First-principles data

Q: What does DFT (PBE) give for Sc5Sn3 [P63/mcm]?
A: The a-axis length is 8.454 Å and the c lattice constant is 6.096 Å.
Measurements on it find a = 8.35, c = 6.055 Å (diffraction).

Task: estimate the AM05 result for α-tricadmium diphosphide [P42/nmc, No. 137].
Answer: a-axis length 8.709 Å and c lattice constant 12.237 Å
Measurements on it find a = 8.76, c = 12.3 Å (Zn3P2 type).

Task: estimate the r2SCAN+D4 result for EuVO4 (europium(III) vanadate) [I41/amd, No. 141].
Answer: a-axis length 7.226 Å and c lattice constant 6.352 Å
Experimentally, EuVO4 (I41/amd) has a = 7.21, c = 6.36 Å (powder XRD).

Task: estimate the r2SCANh result for Ba3Cr2O8 (barium chromate(V)) [R-3m, No. 166].
Answer: a-axis length 5.741 Å and c lattice constant 21.323 Å
In the lab, it shows a = 5.741, c = 21.389 Å (298 K, powder X-ray diffraction).

Task: estimate the revPBE result for AlB2-type lutetium diboride.
Answer: a-axis length 3.251 Å and c lattice constant 3.719 Å
In experiments on LuB2 (P6/mmm), a = 3.246, c = 3.704 Å (hexagonal).

Q: What does revPBE give for skutterudite cobalt triarsenide [Im-3, No. 204]?
A: The a-axis length is 8.307 Å.
Experiment gives it a = 8.204 Å (skutterudite, 298 K).

Task: estimate the revTPSS result for cubic niobium(III) nitride.
Answer: a-axis length 4.404 Å
In the lab, NbN (Fm-3m) shows a = 4.385 Å (cubic, powder).

Q: What does B3LYP give for NaMnF3 (sodium trifluoromanganate) [Pnma, No. 62]?
A: The a-axis length is 5.778 Å, the lattice constant b is 8.070 Å and the c lattice constant is 5.576 Å.
Experimentally, it has a = 5.747, b = 8.004, c = 5.548 Å (diffraction, on the paper's own axes).

Task: estimate the vdW-DF3-opt2 result for CaP2Zn2 [P-3m1, No. 164].
Answer: a-axis length 4.012 Å and c lattice constant 6.759 Å
As measured, it has a = 4.038, c = 6.836 Å (diffraction).

Q: What does OFR2 give for PbBi2S4 [Pnma]?
A: The a-axis length is 11.703 Å, the lattice constant b is 4.061 Å and the c lattice constant is 14.498 Å.
Measurements on it find a = 11.802, b = 4.076, c = 14.569 Å (diffraction, on the paper's own axes).

Q: What does DFT (PBEsol) give for rock-salt CaS [Fm-3m]?
A: The a-axis length is 5.628 Å.
Experiment gives it a = 5.7 Å (rock salt).

Q: What does PBE0 give for CaGa2O4 (monocalcium gallate) [Pna21, No. 33]?
A: The a-axis length is 10.332 Å, the lattice constant b is 7.776 Å and the c lattice constant is 9.169 Å.
In the lab, it shows a = 10.189, b = 7.725, c = 9.032 Å (diffraction, on the paper's own axes).

Q: What does vdW-DF-cx give for lacunar spinel AlS8V4 [F-43m, No. 216]?
A: The a-axis length is 9.539 Å.
Experiment gives AlS8V4 (F-43m) a = 9.688 Å (single crystal, single-crystal X-ray diffraction).

Q: What does DFT (PBE) give for Ba2V4Te3O18 [C2/c] (remark: it relaxed far from the starting structure)?
A: The a-axis length is 20.656 Å, the lattice constant b is 5.812 Å, the c lattice constant is 14.844 Å and the interaxial angle β is 99.47 °.

Q: What does BEEF-vdW give for CeS [Fm-3m]?
A: The a-axis length is 5.817 Å.
When it is measured, a = 5.77 Å (NaCl type).

Task: estimate the OFR2 result for NaCl-type thulium monoarsenide.
Answer: a-axis length 5.670 Å
As measured, it has a = 5.719 Å (NaCl structure).

Task: estimate the PBE+D3 result for hcp Gd [P63/mmc].
Answer: a-axis length 3.540 Å and c lattice constant 5.666 Å
In the lab, it shows a = 3.63 Å (hexagonal).

Task: estimate the optB86b-vdW result for SrZrO3 (strontium zirconium trioxide) [Pnma, No. 62].
Answer: a-axis length 5.840 Å, lattice constant b 8.207 Å and c lattice constant 5.791 Å
In the lab, it shows a = 4.088 Å (on the paper's own axes).

Task: estimate the BLYP result for Ba3V2O8 (barium orthovanadate) [R-3m, No. 166].
Answer: a-axis length 5.954 Å and c lattice constant 21.611 Å
When it is measured, a = 5.762, c = 21.29 Å (Sr3(PO4)2 type, single crystal, X-ray diffraction).

Task: estimate the r2SCANh result for CeB4 (cerium tetraboride) [P4/mbm, No. 127].
Answer: a-axis length 7.228 Å and c lattice constant 4.115 Å
Experiment gives it a = 7.205, c = 4.091 Å (tetragonal).

Task: estimate the DFT (r2SCAN) result for K2Mo2O7 (dipotassium dimolybdate) [P-1, No. 2].
Answer: a-axis length 6.979 Å, lattice constant b 7.244 Å, c lattice constant 7.560 Å, unit-cell parameter α 82.08 °, interaxial angle β 68.34 ° and interaxial angle gamma 85.66 °

Q: What does optB86b-vdW give for Nd2Zr2O7 (neodymium zirconium oxide) [Fd-3m, No. 227]?
A: The a-axis length is 10.700 Å.
As measured, Nd2Zr2O7 (Fd-3m) has a = 10.67 Å (pyrochlore).

Task: estimate the AM05 result for Ba3Se9Ta2 [P21/c, No. 14].
Answer: a-axis length 7.292 Å, lattice constant b 12.474 Å, c lattice constant 17.575 Å and interaxial angle β 97.15 °
In the lab, it shows a = 7.358, b = 12.374, c = 17.593 Å (monoclinic Ba3TM2Se9 type, 273 K, single-crystal XRD, on the paper's own axes).

Task: estimate the vdW-DF3-opt2 result for Gd5Si3 [P63/mcm].
Answer: a-axis length 8.523 Å and c lattice constant 6.349 Å
In the lab, it shows a = 8.51, c = 6.39 Å (Mn5Si3 type).